Simulation summary

DFT-PBEsol predicts that Au<sub>3</sub>La<sub>4</sub>Ge (No. 25) (remark: without LO-TO splitting) has a highest zone-center phonon of 146 cm⁻¹. In the lab, unstrained GaMnGe (P4/nmm) shows a net moment of 0.553 μB/atom (at 4.2 K, from the saturation magnetisation). LDA+SOC gives GaMnGe (No. 129) (biaxially strained by +3.6% in the (001) plane, cell otherwise fixed) a magnetic moment of 0.54 μB per atom.